Simulation summary

With PET-OMAD-S+D3(BJ) (machine-learned potential), we obtain for stishovite (SiO2) (P4_2/mnm) (-3% uniaxial strain along [100]) an atomic volume of 8 Å^3/atom. Measurements on unstrained SiO2 (P42/mnm) find a volume of 7.75 Å³/atom (diffraction). With DFT (r2SCAN), we obtain for tetragonal Hf2Pd3Ag (P4mm) (+1% uniaxial strain along [001]) an atomic volume of 17 Å^3/atom. With r2SCAN+SOC, we obtain for WMoSi4 (P4/mmm) an atomic volume of 13 Å^3/atom. Calculations on monoclinic La2NiPtZn (Cm) with PET-OMat-S (machine-learned potential) yield an atomic volume of 22 Å^3/atom. Calculations on ThOHI (R-3m) with vdW-DF2 yield an atomic volume of 22 Å^3/atom. With PET-OMat-S (machine-learned potential), we obtain for orthorhombic In3PSb2 (Pmm2) an atomic volume of 33 Å^3/atom. With hybrid DFT (HSE06), we obtain for tetragonal BaPb3Sb2O (I4mm) an atomic volume of 30 Å^3/atom. Calculations on orthorhombic ordered WSi0.25Ge1.75 (Imm2) with DFT (PBEsol) yield an atomic volume of 15 Å^3/atom. Calculations on tetragonal RuCu8 (I4/mmm) (at 12 GPa) with GFN1-xTB (tight binding) yield an atomic volume of 12 Å^3/atom. Calculations on Cs2KRhF6 (Fm-3m) with DFT (PBEsol) yield an atomic volume of 18 Å^3/atom. Calculations on Heusler Co2MnSb (Fm-3m) (at 3 GPa) with DFT (PBEsol) yield an atomic volume of 13 Å^3/atom. With r2SCAN+rVV10, we obtain for ZnYGaSn (Pmmm) an atomic volume of 21 Å^3/atom. With DFT (r2SCAN), we obtain for monoclinic Sc4PdPt3Zn2 (Cm) an atomic volume of 18 Å^3/atom. With r2SCAN+D3(BJ), we obtain for rhombohedral BiSbAs2 (R3m) an atomic volume of 28 Å^3/atom. With hybrid DFT (HSE06), we obtain for pyrite-type PtSb2 (Pa-3) an atomic volume of 23 Å^3/atom. When PtSb2 (Pa-3) is measured, the volume is 22.28 Å³/atom (diffraction). With PET-OMAD-S (machine-learned potential), we obtain for tetragonal BeCdGe2As4 (I-4) an atomic volume of 22 Å^3/atom. Calculations on orthorhombic ordered Hf0.5Ti0.5Al (Cmmm) with rMS-RPBEl yield an atomic volume of 18 Å^3/atom. With DFT (PBEsol), we obtain for chalcopyrite CuAlTe2 (-3% biaxial strain in the (100) plane) an atomic volume of 26 Å^3/atom. Calculations on cubic ZrRhSb (F-43m) with PET-OMAD-S (machine-learned potential) yield an atomic volume of 20 Å^3/atom. With MACE-MPA-0 (machine-learned potential), we obtain for Mg2SnZn2Te5 (Imm2) an atomic volume of 35 Å^3/atom. With PET-OMat-S+D3(BJ) (machine-learned potential), we obtain for ZrS3 (P21/m) (-2.4% biaxial strain in the (001) plane) an atomic volume of 19 Å^3/atom. With DFT (r2SCAN), we obtain for monoclinic Ag4AuSn (C2) (-3.6% uniaxial strain along [001]) an atomic volume of 18 Å^3/atom. With HISS, we obtain for tetragonal ZnHfSb (P4/nmm) an atomic volume of 21 Å^3/atom. With SevenNet-0 (machine-learned potential), we obtain for Mg2SiGeSe6 (R3) an atomic volume of 22 Å^3/atom. Calculations on monoclinic Ag3PdNi (P2/m) with EAM (force field) yield an atomic volume of 16 Å^3/atom. Calculations on Ag4S3 (I41/amd) with DFT (r2SCAN) yield an atomic volume of 24 Å^3/atom. Calculations on monoclinic ordered Ca0.5Sr0.5Au2 (C2/m) with DFT (r2SCAN) yield an atomic volume of 24 Å^3/atom. Calculations on orthorhombic ordered Mg0.5Cd0.5Se0.5Te0.5 (I2_12_12_1) with PET-OMAD-S (machine-learned potential) yield an atomic volume of 30 Å^3/atom. Calculations on orthorhombic Rb2VCl3F (Immm) (+1.6% uniaxial strain along [001]) with DFT (PBEsol) (remark: not the ground state) yield an atomic volume of 25 Å^3/atom. Calculations on CaAlSbO (P63mc) with DFT (PBEsol) yield an atomic volume of 21 Å^3/atom. Calculations on orthorhombic Cd2BeSeTe2 (Imm2) with PET-OMAD-S (machine-learned potential) yield an atomic volume of 28 Å^3/atom. With PET-OMAD-S+D3(BJ) (machine-learned potential), we obtain for tetragonal ordered Zn0.25Cd0.25Hg0.5Te (P-42m) an atomic volume of 32 Å^3/atom.